SrCaSn2O6 (space group No. 38) was studied in rigid-ion Morse (force field), where its arithmetic mean of the Voigt and Reuss shear moduli equals 75.14 GPa, its E_VRH equals 190.8 GPa, its highest phonon frequency at q = 0 for the cell used in the calculation equals 763.4 1/cm, its enthalpy of mixing ΔH_mix from the Cmcm end members CaSnO3 and SrSnO3 equals 8.270 meV atom⁻¹, its polycrystalline Poisson's ratio ν (Hill average) equals 0.270 and its aggregate compressional wave velocity VP equals 6.298 km/s. Within rev-vdW-DF2, Sr2PbSnO6 (space group No. 14) is found to have a hole eff. mass (directional harmonic avg.) of 2.123 mₑ. ZnYAl4 (space group No. 71) was studied in HSEsol+SOC, where its calculated electronic band gap equals 0.0 eV. Within PBEsol, Mg3BeSTe3 (space group No. 160) is found to have a calculated electronic band gap of 1.8 eV. Within MACE-MPA-0 (machine-learned potential), MgZr2Rh (space group No. 99) (6 GPa) (remark: without LO-TO splitting) is found to have a highest optical phonon frequency at Γ of 267 1/cm. Within r²SCAN+rVV10+SOC, MnNiPdO6 (space group P312) is found to have a maximum atom-resolved spin moment of 2.827 μ_B and a magnitude of the largest atomic orbital magnetic moment of 0.017 μ_B. Ga2AlPAs2 (space group No. 119) (+0.8% equibiaxial strain in (001)) was studied in PBEsol (remark: without LO-TO splitting), where its highest optical phonon frequency at Γ equals 382 1/cm. Within r2SCAN, LaCo3Pd2 (space group Cmmm) (-3% uniaxial strain along [010]) is found to have a lowest zone-center optical phonon frequency (negative if imaginary) of 74.63 1/cm. Within SCAN, NiSi (space group No. 59) ([001], [010] shear strain component = +3.38%) is found to have a DOS within ~0.2 eV of EF of 0.256 states/eV per atom, an average band velocity magnitude at EF of 6.083 10⁵ m/s, an elastic strain energy of 5.145 meV atom⁻¹ and a stress in shear of 4.518 GPa. scheelite-type ScVO4 (space group No. 88) (-0.75% equibiaxial strain in (001)) was studied in HSE06, where its calculated minimum direct band gap equals 4.141 eV, its elastic strain energy equals 1.290 meV atom⁻¹ and its average of the two in-plane principal stresses (tension taken as positive) equals -2.711 GPa. Experimentally, unstrained ScVO4 (I41/amd) has an optical gap of 3.49 eV (77 K, lowest band of the luminescence excitation spectrum). Within PBEsol, Hg7S3Te4 (space group Imm2) is found to have an atomic volume of 30 Å3/atom. Within AM05, Mn2Ga2Ge (space group No. 164) is found to have a formation energy from the elements of -0.1 eV atom⁻¹. Within r2SCAN, Ti2Al (space group No. 194) is found to have a DOS within ~0.2 eV of EF of 1.029 states/eV per atom. Within PBEsol, SrN6 (space group No. 70) (5 GPa) is found to have a lowest zone-center optical phonon frequency (negative if imaginary) of -37.31 1/cm. Within HSE06, Cu2CdSnSTe3 (space group No. 8) (1.5 GPa) is found to have an atomic volume of 27 Å3/atom. AsNS2F6 (space group No. 12) (1.5 GPa) was studied in HSE06+D3(BJ), where its calculated minimum direct band gap equals 3.301 eV.